L12 NbRu3 (Pm-3m) / BLYP / mean atomic volume 15 A^3/atom
Ge2SeTe (R-3m) / PET-OMat-S (machine-learned potential) / mean atomic volume 25 A^3/atom
monoclinic ordered In0.5Ga0.25Al0.25N (Pc), +0.8% (001) biaxial strain / PET-OMat-S+D3(BJ) (machine-learned potential) / mean atomic volume 13 A^3/atom
trigonal Se, -2% (11-20) biaxial strain / PBE+D3(BJ) / mean atomic volume 24 A^3/atom; vs lab value: unstrained Se (P3121): volume = 27.26 Å³/atom (diffraction)
trigonal Hf2NbO6 (P-3m1), -1.5% uniaxial deformation along [1-100] / PET-OMAD-S (machine-learned potential) / mean atomic volume 10 A^3/atom
monoclinic ordered Sn0.25Si0.25Ge0.5 (C2/m), +1% (001) biaxial strain / DFT-PBE / mean atomic volume 26 A^3/atom
trigonal ordered Ge0.625Si0.375 (P3m1), pressure: 2 GPa / GFN1-xTB (tight binding) / mean atomic volume 23 A^3/atom
Hg3Zn3SeTe5 (P3m1), +0.5% biaxial strain in the (0001) plane / Stillinger-Weber (force field) / mean atomic volume 30 A^3/atom
rhombohedral TlBiSe2 (R-3m), +2% (0001) biaxial strain / revPBE / mean atomic volume 33 A^3/atom
cubic AlF3, -2% (001) biaxial strain / vdW-DF-cx / mean atomic volume 12 A^3/atom; vs lab value: unstrained AlF3 (R-3c): volume = 10.90 Å³/atom (diffraction)
zinc-blende GaSb (F-43m), pressure: 2 GPa / DFT-r2SCAN / mean atomic volume 28 A^3/atom
Ag2MgGeS4 (Fmm2) / DFT-PBEsol / mean atomic volume 22 A^3/atom
orthorhombic AuCuNiSn (Pmn21), +1% uniaxial deformation along [001] / PET-OMat-S (machine-learned potential) / mean atomic volume 15 A^3/atom
rhombohedral SrAl2ZrO6 (R32) / SevenNet-0 (machine-learned potential) / mean atomic volume 10 A^3/atom
TiW (Pm-3m), -0.5% biaxial strain in the (001) plane / EAM (force field) / mean atomic volume 16 A^3/atom
tetragonal ordered Hf0.75Zr0.25O2 (I-42m), -3% uniaxial deformation along [001] / DFT-PBEsol / mean atomic volume 11 A^3/atom
hexagonal Cs2HfPCl (P-6m2) / DFT-r2SCAN / mean atomic volume 40 A^3/atom
orthorhombic SiCO4 (C2221), -3.6% uniaxial deformation along [001] / DFT-PBEsol / mean atomic volume 10 A^3/atom
Mg2ZrTiO6 (Fm-3m) / vdW-DF / mean atomic volume 13 A^3/atom
B2 AgCd / DFT-r2SCAN / mean atomic volume 19 A^3/atom; vs lab value: volume = 18.46 Å³/atom (diffraction)
antiperovskite Sr3SnO, -1% uniaxial deformation along [110] / DFT-PBE / mean atomic volume 28 A^3/atom
SnO (Pmn21) / rev-vdW-DF2 / mean atomic volume 19 A^3/atom; vs lab value: SnO (P4/nmm): volume = 17.46 Å³/atom (diffraction)
orthorhombic RuSe2 (Pnnm) / PET-OMat-S (machine-learned potential) / mean atomic volume 19 A^3/atom; vs lab value: RuSe2 (Pa-3): volume = 17.41 Å³/atom (diffraction)
1T-SnSe2 (P-3m1), +0.5% uniaxial deformation along [1-100] / DFT (LDA) / mean atomic volume 25 A^3/atom; vs lab value: unstrained SnSe2 (P-3m1): volume = 25.74 Å³/atom (diffraction)